DFT results

Ta2WCo (space group Fm-3m), on the lattice of Ta2WRu
functional: rSCAN
density of states within about 0.2 eV of the Fermi level: 0.507 states/eV per atom
mean Fermi velocity: 4.039 10⁵ m/s
spin polarisation near the Fermi level: 58.73 %
largest spin moment on one atom: 1.494 μB

η-Mn<sub>3</sub>N<sub>2</sub> (space group No. 139), ε<sub>biax</sub> = +3% in the (001) plane
functional: PBEsol
net moment: 0.00 μB/atom

Ba4Cu (space group Pm-3m), on the lattice of Ba4Pt
functional: HSE06
lowest optical phonon at the zone centre (negative if imaginary): 40.29 cm⁻¹

Mg<sub>4</sub>ZnS<sub>3</sub>Se<sub>2</sub> (space group No. 160), ε<sub>biax</sub> = -0.5% in the (0001) plane
functional: r2SCAN
strain normal to the (0001) plane: 0.363 %

Mg4ZrSnO8 (space group P2/m)
functional: PBEsol
volume: 11.3 Å³/atom

Hg4SSeTe2 (space group R-3m, #166), under 1.5 GPa pressure
functional: PET-MAD-S 1.6 (machine-learned potential)
volume: 24.8 Å³/atom

WNi3Zn2 (space group P4/mmm)
functional: HSE06
calculated band gap: 0.00 eV

BaTeSe<sub>2</sub> (space group No. 99)
functional: BEEF-vdW
energy of formation: -1.08 eV/atom

InGa<sub>3</sub>AsSb<sub>3</sub> (space group No. 156), in the unit cell of InGa<sub>3</sub>PSb<sub>3</sub>
functional: r2SCAN
mean distance to the nearest neighbour: 2.592 Å
mean distance from the As site to its 4 nearest neighbours: 2.545 Å

Sc<sub>2</sub>NbSi<sub>2</sub> (space group No. 127)
functional: SevenNet-l3i5 (machine-learned potential)
elastic constant C44: 63.02 GPa
Poisson's ratio (Hill average): 0.294
longitudinal speed of sound in a polycrystal: 6.855 km/s
transverse speed of sound in a polycrystal: 3.703 km/s
elastic Debye temperature: 467.2 K

TlInS (space group Cmcm), -2.4% biaxial strain in the (001) plane, other dimensions held
functional: LDA
density of states within about 0.2 eV of the Fermi level: 0.194 states/eV per atom
energy relative to the unstrained cell: 10.54 meV/atom
mean in-plane stress, positive in tension: -2.949 GPa

MgLa2TiO6 (space group R-3)
functional: PBEsol
lowest optical phonon at the zone centre (negative if imaginary): -50.47 cm⁻¹
mean electronic relative permittivity: 5.320
long-wavelength refractive index (mean over directions): 2.307
birefringence (extraordinary less ordinary index): -0.069

B8 BeTe
functional: vdW-DF-cx
energy of formation: 0.04 eV/atom

Sc2HfIn3 (space group P4/mmm)
functional: PBEsol
density of states within about 0.2 eV of the Fermi level: 0.952 states/eV per atom
shear modulus (Hill average): 47.27 GPa
Young's modulus (Hill average): 119.5 GPa
elastic constant C11: 131.9 GPa
elastic constant C12: 47.36 GPa
elastic constant C13: 69.65 GPa

TiCrNiAl (space group F-43m)
functional: r2SCAN
remark: without LO-TO splitting
top optical phonon: 321 cm-1

Mg<sub>2</sub>PdAg (space group No. 123)
functional: SCAN+rVV10
density of states within about 0.2 eV of the Fermi level: 0.322 states/eV per atom

LiNbIrTl (space group F-43m)
functional: HSE06
calculated smallest direct gap: 1.561 eV

Li2PtO3 (space group C2/m), +1.5% uniaxial strain along [100]
functional: r2SCAN
static permittivity: 19.9

Ac<sub>3</sub>LuO<sub>6</sub> (space group No. 8)
functional: HSE06
transverse speed of sound in a polycrystal: 1.990 km/s
elastic Debye temperature: 255.4 K

TaIrPtNi (space group I-4m2)
functional: optB86b-vdW
volume: 14.4 Å³/atom

AgY<sub>2</sub>AsTe<sub>2</sub> (space group No. 119)
functional: PET-MAD-S 1.6 (machine-learned potential)
lowest optical phonon at the zone centre (negative if imaginary): 23.35 cm⁻¹

AuLiIn<sub>2</sub>O<sub>4</sub> (space group No. 187), 4 GPa
functional: PET-OMat-S (machine-learned potential)
volume: 14.1 Å³/atom

Mg<sub>2</sub>Hf<sub>4</sub>CN (space group No. 164)
functional: HSE06
energy of formation: -0.72 eV/atom

Ca<sub>2</sub>AuO<sub>2</sub>Br (space group No. 166)
functional: BLYP
volume: 21.2 Å³/atom

W<sub>2</sub>ZnO<sub>4</sub> (space group No. 227)
functional: MS-B86bl
volume: 11.2 Å³/atom

SrRu2O6 (space group P-31m), +0.75% shear strain between [1-100] and [0001]
functional: r2SCAN
mean distance to the nearest neighbour: 1.995 Å
shortest distance from Sr to its first shell of neighbours: 2.524 Å
longest distance from Sr to its first shell of neighbours: 2.547 Å

rock-salt ZnO, +1% [001] uniaxial strain
functional: TPSS
volume: 9.9 Å³/atom
experiment: unstrained ZnO (P63mc): volume = 11.90 Å³/atom (298 K, diffraction)

TiNbAl2 (space group P4/mmm)
functional: OFR2
density of states within about 0.2 eV of the Fermi level: 0.594 states/eV per atom
mean Fermi velocity: 4.781 10⁵ m/s

Bi<sub>3</sub>Sb<sub>2</sub>S (space group No. 164)
functional: PET-MAD-S 1.6 (machine-learned potential)
volume: 29.7 Å³/atom

Nb<sub>5</sub>Mo<sub>3</sub> (space group No. 123), 1.5 GPa
functional: r2SCAN
calculated band gap: 0.00 eV

In<sub>2</sub>SiO (space group No. 166)
functional: HSE06
energy of formation: -0.25 eV/atom

SnS<sub>2</sub> (space group No. 33)
functional: HSE06
calculated band gap: 2.91 eV
experiment: SnS2 (P-3m1): band gap = 2.2 eV (n-type)